Calculations on La2NiCuGe2 (P-6m2) with BEEF-vdW yield an electronic density of states near the Fermi level (within about 0.2 eV) of 0.627 states/eV per atom.
With GW (G0W0 from r2SCAN), we obtain for Cd$_{6}$S$_{2}$Se$_{3}$Te (Cm) (ε$_{biax}$ = +1.6% in the (001) plane) a calculated band gap E$_{g}$ of 1.32 eV.
Calculations on Ga$_{4}$Hg$_{3}$PdBa$_{2}$ (P$\bar{4}$m2) with HSE12s yield a calculated band gap E$_{g}$ of 0.00 eV.
With GGA-PBEsol, we obtain for ordered Sr$_{0.5}$Ba$_{0.5}$O$_{2}$ (C2/m) a bulk modulus of 81 GPa.
With GGA-PBEsol, we obtain for Ga$_{2}$B$_{2}$N$_{3}$P (R3m) a directionally averaged hole effective mass (harmonic mean) of 0.394 mₑ.
Calculations on Sr3Al3Ge2TaO14 (P321) (on the lattice of Sr3Ga3Ge2TaO14) with HSE06 yield an electron effective mass of 0.45 mₑ.
With r2SCAN+D3(BJ), we obtain for Y$_{2}$SSe$_{2}$ (R3m) a directionally averaged hole effective mass (harmonic mean) of 1.004 mₑ, a Hill-averaged shear modulus G$_{H}$ of 17.21 GPa, a VRH Young's modulus of 43.98 GPa, an elastic stiffness coefficient c$_{11}$ of 95.27 GPa and an elastic stiffness coefficient c$_{12}$ of 27.48 GPa.
Calculations on YCo5 (P6/mmm) with PET-OMat-S (machine-learned potential) yield an average volume per atom of 13.7 Å3/atom. In the lab, it shows a volume of 14.02 Å³/atom (diffraction).
Calculations on VPbO2 (R-3m) (spins up-up-down-down) with GGA-PBEsol yield a net magnetization of 0.00 μ_B/atom.
With SevenNet-0 (machine-learned potential), we obtain for HgCo$_{4}$Sc$_{3}$ (R$\bar{3}$m) a Hill-averaged shear modulus G$_{H}$ of 26.84 GPa, a VRH Young's modulus of 75.08 GPa, an elastic stiffness coefficient c$_{11}$ of 165.6 GPa, an elastic stiffness coefficient c$_{12}$ of 114.3 GPa, an elastic stiffness coefficient c$_{13}$ of 98.02 GPa and an elastic stiffness coefficient c$_{33}$ of 160.7 GPa.
With HISS, we obtain for Ni$_{4}$MoHf$_{5}$ (P4/mmm) (at the lattice parameters of Hf$_{5}$MoRu$_{4}$) an electronic density of states near the Fermi level (within about 0.2 eV) of 0.562 states/eV per atom.
Calculations on Bi2S3 (P31c) (+1.6% biaxial strain in the (0001) plane) with LDA (remark: doubtful) yield a directionally averaged hole effective mass (harmonic mean) of 1.326 mₑ.
Calculations on CaSbSe3 (R-3) with PBE0-1/3 yield a calculated lowest direct band-gap energy E$_{dir}$ of 3.486 eV.
With r²SCAN, we obtain for ordered Na$_{0.8}$Li$_{0.2}$I (R$\bar{3}$m) a formation energy of -1.58 eV atom⁻¹.
With SevenNet-l3i5 (machine-learned potential), we obtain for BaAl2GeO6 (R-3) a formation energy of -2.62 eV atom⁻¹.
Calculations on Sn3Si2 (Imma) with SevenNet-0 (machine-learned potential) yield a bulk modulus of 52 GPa.